Calculated properties

## Ga2SiS [P-4m2]
r2SCAN+rVV10 results
compression modulus: 71 GPa

## 2H-copper aluminum dioxide
r²SCAN results
compression modulus: 188 GPa
experiment: CuAlO2 (R-3m): bulk modulus 200 GPa (high-pressure X-ray diffraction)

## sulphotsumoite (Bi3Te2S)
r2SCAN+rVV10 results
compression modulus: 33 GPa

## cadmium hafnate [R-3]
r²SCAN results
compression modulus: 156 GPa

## YTi2O5 [Pmn2_1]
r2SCAN+U results
compression modulus: 103 GPa

## CaVSi2O6 [C2/c]
r2SCAN+U results
compression modulus: 117 GPa

## Ba3Al3Si2 [Cmcm]
r²SCAN results
compression modulus: 40 GPa

## Ti4CO [I-4m2]
r²SCAN results
compression modulus: 176 GPa

## Ca2AuZn3 [Cm]
r²SCAN results
compression modulus: 58 GPa

## tetragonal zirconium oxide sulfide
r2SCAN+rVV10 results
compression modulus: 184 GPa

## lead bromide hydroxide [C2/m]
r2SCAN+rVV10 results
compression modulus: 35 GPa

## dicesium chromate [Pnma]
r²SCAN results
compression modulus: 25 GPa